First-principles data

## AgCuHgSnSe₄ (space group C2, No. 5)
SevenNet-0 (machine-learned potential) results
volume: 27.3 Å³/atom

## Ta2Nb5 (space group C2/m)
DFT-PBEsol results
volume: 17.5 Å³/atom

## Li₂NbO₃ (space group Immm, No. 71)
DFT-r2SCAN results
energy of formation: -2.61 eV/atom

## Au5Zn4Al (space group P4/mmm)
PET-OMAD-S (machine-learned potential) results
elastic constant C44: 44.76 GPa
Poisson's ratio (Hill average): 0.434

## In₆Te₂S (space group C2/m, No. 12)
PET-MAD-S 1.6 (machine-learned potential) results
volume: 29.7 Å³/atom

## TaW₆Co (space group P4/mmm, No. 123), using the TaW₆Mo cell parameters
DFT-HSE06 results
theoretical band gap: 0.00 eV

## B7N3P3As (space group Imm2), at 12 GPa
DFT-HSE06 results
theoretical smallest direct gap: 1.000 eV

## Zr2AuGa3 (space group R-3m), +2.4% biaxial strain in the (11-20) plane, other dimensions held
DFT-HSE06 results
density of states within about 0.2 eV of the Fermi level: 0.343 states/eV per atom

## FeSi5 (space group I4/mcm)
DFT-r2SCAN results
density of states within about 0.4 eV of the Fermi level: 0.452 states/eV per atom

## Ge₆SSe₂Te₃ (space group C2/m, No. 12)
LAK results
remark: doubtful: this method may have relaxed the cell to another structure than the given one
energy of formation: 0.03 eV/atom

## CdWN₂ (space group P6₃/mmc, No. 194)
DFT-HSE06 results
lowest optical phonon at the zone centre (negative if imaginary): 45.14 cm⁻¹

## C5H13N3O3 (space group P-1), +2% biaxial strain in the (001) plane, other dimensions held
rVV10 results
theoretical smallest direct gap: 3.504 eV

## AlPb₂NbO₆ (space group Amm2, No. 38)
mBJ results
hole mass (harmonic mean over directions): 0.599 m_e

## W₂Mo₂SSe₇ (space group P3m1, No. 156), (0001)-plane biaxial strain: +1.5%, cell clamped out of plane
r²SCAN+rVV10 results
hole mass (harmonic mean over directions): 1.045 m_e
energy relative to the unstrained cell: 6.454 meV/atom
mean in-plane stress, positive in tension: 3.442 GPa

## MnPd₂Pt₉ (space group P4/mmm, No. 123)
HSE03 results
density of states within about 0.4 eV of the Fermi level: 0.689 states/eV per atom
spin polarisation near the Fermi level: -26.10 %
largest spin moment on one atom: 4.354 μB

## NaTlIn₂Cl₄ (space group P2/m, No. 10)
DFT-PBEsol results
shear modulus (Hill average): 7.41 GPa
Young's modulus (Hill average): 20.10 GPa
Poisson's ratio (Hill average): 0.356
longitudinal speed of sound in a polycrystal: 2.783 km/s
transverse speed of sound in a polycrystal: 1.316 km/s

## Mg4Ag4Bi3Sb (space group I4mm)
WC results
density of states within about 0.4 eV of the Fermi level: 0.219 states/eV per atom

## B₅PAs₃Sb (space group R3m, No. 160)
DFT-PBEsol results
volume: 14.1 Å³/atom

## ThOI₂ (space group R3m, No. 160)
SevenNet-l3i5+D3(BJ) (machine-learned potential) results
remark: without LO-TO splitting
top optical phonon: 290 cm-1

## Ag₂InGaS₄ (space group I4̄2m, No. 121)
DFT-PBEsol results
shear modulus (Hill average): 19.08 GPa
Young's modulus (Hill average): 52.34 GPa
elastic constant C11: 80.51 GPa
elastic constant C12: 60.87 GPa
elastic constant C13: 60.27 GPa

## AgCd2GaS4 (space group Pmn21)
DFT-r2SCAN results
mean electron mass: 0.17 m_e

## Mg₂Pt₄B (space group Cmmm, No. 65), (001) biaxial strain, ε = -3%
DFT-HSE06 results
theoretical band gap: 0.00 eV

## SmAg₂Zn (space group C2/c, No. 15)
DFT-HSE06 results
theoretical band gap: 0.00 eV

## chalcopyrite zinc silicon diphosphide (space group I4̄2d, No. 122), (110) biaxial strain, ε = -0.8%
evGW0@r²SCAN results
theoretical band gap: 1.97 eV
measured: unstrained ZnSiP2 (chalcopyrite, I-42d): band gap 2.05 eV (single crystal, 298 K, approximate value)

## LuSbO₄ (space group I4₁/amd, No. 141)
DFT-HSE06 results
elastic constant C44: 58.96 GPa
Poisson's ratio (Hill average): 0.323
longitudinal speed of sound in a polycrystal: 5.393 km/s
transverse speed of sound in a polycrystal: 2.759 km/s
elastic Debye temperature: 379.2 K

## Na₂TeF₆ (space group P3̄1m, No. 162), P3̄1m chemical order, 33% hetero-pairs
DFT (LDA) results
energy relative to the P312 order: 330.5 meV/atom

## CoPt₂ (space group Immm, No. 71), collinear uudd ordering
AM05 results
theoretical band gap: 0.00 eV

## Mg2PtGaO6 (space group R3)
SG4 results
theoretical band gap: 0.00 eV

## RhSeSO₈ (space group Cm, No. 8), pressurized to 2 GPa
DFT (LDA) results
net moment: 0.09 μB/atom

## SrIr₂B₂ (space group Fddd, No. 70), (001) biaxial strain, ε = +4.5%
DFT-PBEsol results
volume: 15.8 Å³/atom
measured: unstrained SrIr2B2 (Fddd): volume 15.19 Å³/atom (diffraction)

## NbWS₂Se₂ (space group Pm, No. 6), (001) biaxial strain, ε = -0.8%
DFT (LDA) results
density of states within about 0.4 eV of the Fermi level: 0.390 states/eV per atom

## Ba₂LaCoO₆ (space group Fm3̄m, No. 225)
AM05 results
density of states within about 0.2 eV of the Fermi level: 0.533 states/eV per atom
spin polarisation near the Fermi level: -99.19 %
largest spin moment on one atom: 1.350 μB